{"compound": "cubic BiSnBaNaO₆", "space_group": "F4̄3m", "method": "DFT (PBEsol)", "calculated energy band gap [eV]": 0.00}
{"compound": "tetragonal PbTiO3", "space_group": "P4mm", "system": "-1.6% uniaxial strain along [001]", "method": "HSE06 hybrid DFT", "calculated energy band gap [eV]": 3.17}
{"compound": "monoclinic AlGaO₃", "space_group": "Cm", "experimental value": "AlGaO3 (alloy, R-3c): band gap 6.45 eV (film, XPS energy-loss onset)", "method": "GLLB-SC", "calculated energy band gap [eV]": 5.90}
{"compound": "rhombohedral ZrMnO₃", "space_group": "R3c", "method": "DFT-LDA", "calculated energy band gap [eV]": 1.62}